compound & symmetry & case & measured & functional & remark & highest Γ-point phonon frequency [cm-1] \\
\hline
zinc-blende aluminium phosphide & #216 & +3% [110]/[001] shear strain & unstrained AlP (zincblende, F-43m): zone-centre TO phonon = 54.5 meV, or 440 cm⁻¹ & DFT (PBEsol) & without LO-TO splitting & 437 \\
Rb2MgThSe4 & #10 & - & - & DFT (PBEsol) & without LO-TO splitting & 220 \\
ω-zirconium & #191 & - & - & DFT (LDA) & without LO-TO splitting & 148 \\
NbVMo2 & #44 & - & - & DFT (PBEsol) & without LO-TO splitting & 280 \\
chalcopyrite cadmium tin arsenide & #122 & (110)-plane biaxial strain: +1.6% & - & DFT (r2SCAN) & without LO-TO splitting & 220 \\
ordered Hf0.5Zr0.5RuSn & #115 & - & - & PET-OMAD-S (machine-learned potential) & without LO-TO splitting & 183 \\
ScPtPd2 & #123 & - & - & MACE-MPA-0 (machine-learned potential) & without LO-TO splitting & 205 \\
γ-TiCu & #129 & (100)-plane biaxial strain: +1.2% & - & hybrid DFT (HSE06) & without LO-TO splitting & 315 \\
Ti3Zn2In & P4/mmm & - & - & DFT (r2SCAN) & without LO-TO splitting & 243 \\
NaLi2SbBr6 & #148 & - & - & DFT (PBEsol) & without LO-TO splitting & 273 \\
alpha-V2O5 & Pmmn & +3% biaxial strain in the (100) plane, other dimensions held & unstrained V2O5 (Pmmn): highest zone-centre phonon = 992 cm⁻¹ (Raman spectroscopy) & DFT (r2SCAN) & without LO-TO splitting & 1057 \\
cubic KTO & - & +1.2% [001]/[110] shear strain & unstrained KTaO3 (cubic perovskite, Pm-3m): highest zone-centre phonon = 838 cm⁻¹ (295 K, infrared reflectance) & HSEsol & without LO-TO splitting & 553 \\